tetragonal CsF₆KNi₂ (space group P4/mmm) / r²SCAN+U / volume per atom: 14 Å³ per atom
tetragonal CaMg₃Te₄ (space group I4̄2m) / HSEsol / heat of formation: -1.1 eV atom⁻¹
Na3Al3Sb4 (space group I-43d) / a learned potential, which relaxed it where DFT didn't / MLFF-relaxed volume: 24.82 Å³ per atom / formation energy from geometry optimization with a machine learning interatomic potential alone: -0.245 eV atom⁻¹ / energy above hull (E_hull) from relaxation with only a machine learning interatomic potential: 150 meV per atom
orthorhombic CdNaPb (space group Pnma) / r²SCAN / density: 6.84 g/cm^3 / cohesive energy (E_coh): 1.82 eV atom⁻¹ / DOS(EF): 0.324 per eV per atom
orthorhombic B₃Cu₂Ir₄ (space group Amm2) / PBE / density: 14.90 g/cm^3 / energy relative to competing phases: -12 meV per atom / cohesive energy (E_coh): 6.31 eV atom⁻¹ / DOS(EF): 0.31 per eV per atom
AlB2-type B₂Y / PBE / density: 5.06 g/cm^3 / energy relative to competing phases: -4 meV per atom / cohesive energy (E_coh): 6.14 eV atom⁻¹ / DOS(EF): 0.32 per eV per atom; vs measured: density = 5.07 g/cm³ (AlB2 type, calculated from lattice constants, X-ray density)
tetragonal HHf₄Sb₂ (space group P4mm), no spin / r²SCAN / volume per atom: 19 Å³ per atom
rocksalt CTi / PBE / volume per atom: 10 Å³ per atom; vs measured: volume = 10.13 Å³/atom (diffraction)
triclinic Li₁₁Mn₂O₂₀Rh₇ (space group P1̄) / r²SCAN+U / E_AFM − EFM at the same geometry: -1.0 meV per magnetic atom / change in the magnetic energy difference (antiparallel minus parallel) per 1% volume increase: -0.12 meV per magnetic atom / excess volume ΔV/V of the FM configuration over the antiparallel configuration: -0.01 % / FM/AFM ratio of local magnetic moment magnitudes: 1.00
rhombohedral Al₂CrGaO₆ (space group R3) / r²SCAN+U / highest magnetic moment on any atom: 2.42 μ_B / saturation magnetisation μ_0M_s: 0.00 T / lowest energy among non-FM spin configurations, referenced to FM: -78 meV per magnetic atom
cubic AgCoF₆K₂ (space group Fm3̄m) / HSE06 / calculated energy gap: 3.6 eV
RbFeO2 (space group Pna21) / r²SCAN+U / density: 4.17 g/cm^3 / energy relative to competing phases: 7 meV per atom
Mn2VO6 (space group P-1) / r²SCAN+U / highest magnetic moment on any atom: 3.32 μ_B / saturation magnetisation μ_0M_s: 0.00 T / lowest energy among non-FM spin configurations, referenced to FM: -3 meV per magnetic atom
matlockite-type BrFSr (space group P4/nmm) / PBE0 / calculated direct gap Eg^dir: 7.11 eV / density: 4.66 g/cm^3 / energy relative to competing phases: -33 meV per atom
K2NaAlH5 (space group Cm) / HSE06 / calculated direct gap Eg^dir: 0.22 eV
K2NaPuF8 (space group I4/mmm) / r²SCAN (remark: the magnetic order is undecided) / net magnetization: 0.2 μB/atom
monoclinic Co₅F₁₂ (space group P2/m) / r²SCAN+U / density: 4.12 g/cm^3
cubic Cl₆CuInRb₂ (space group Fm3̄m) / r²SCAN+rVV10 / density: 3.70 g/cm^3 / energy relative to competing phases: 14 meV per atom / cohesive energy (E_coh): 3.28 eV atom⁻¹
tetragonal MnO₄V₂ (space group I4₁/amd) / r²SCAN / density: 4.82 g/cm^3 / energy relative to competing phases: -45 meV per atom / cohesive energy (E_coh): 5.90 eV atom⁻¹; vs measured: MnO4V2 (cubic spinel, Fd-3m): density = 4.76 g/cm³ (pycnometry)
La2NiAs2 (space group Ibam) / PBE / volume per atom: 25 Å³ per atom
RbMg(O2)3 (space group R-3) / r²SCAN / net magnetization: 0.4 μB/atom
orthorhombic BFeO₃ (space group Pnma), compare: structure / PBEsol against the same structure / PBEsol energy above the lower-energy polymorph reported for this attempt: 30 meV per atom
monoclinic Hg₃Mn₂S₃ (space group Cm) / r²SCAN+rVV10 / calculated energy gap: 0.0 eV
triclinic La₄Mn₂O₁₂PdPt (space group P1̄) / r²SCAN+U / volume per atom: 13 Å³ per atom
monoclinic CuFFeH₂O₃ (space group Cc) / a study of an altermagnet's splitting in HSE06 (with r²SCAN+rVV10's k-mesh correction) (remark: from a coarse k-mesh) / HSE06 mean altermagnetic band splitting: 0.064 eV
glaserite-type K₃O₈TmV₂ / HSE06 (remark: 4f levels left out) / calculated direct gap Eg^dir: 5.10 eV
orthorhombic Cs₂NiO₃ (space group Cmcm), no spin / r²SCAN / density: 4.52 g/cm^3 / cohesive energy (E_coh): 3.70 eV atom⁻¹
orthorhombic Mg₂P₂Zn (space group Pbcn) / r²SCAN / density: 3.05 g/cm^3 / energy relative to competing phases: 90 meV per atom / cohesive energy (E_coh): 2.90 eV atom⁻¹
tetragonal Cl₄CoCs₅F₄ (space group P4/mmm) / r²SCAN / heat of formation: -2.4 eV atom⁻¹
monoclinic BiKO₂ (space group C2/c) / HSE06 / calculated energy gap: 2.7 eV
α-O₂Te / HSE06 / calculated direct gap Eg^dir: 4.20 eV / calculated band gap with SOC: 4.06 eV / density: 5.75 g/cm^3 / energy relative to competing phases: 12 meV per atom; vs measured: smallest direct gap = 3.79 eV (alpha-O2Te (paratellurite), powder, diffuse reflectance spectroscopy), band gap = 3.58 eV (powder, 295 K, diffuse reflectance), density = 5990 kg/m³ (tetragonal 422)
dolomite-type B₂BaO₆Ti (space group R3̄) / r²SCAN+U / calculated direct gap Eg^dir: 3.09 eV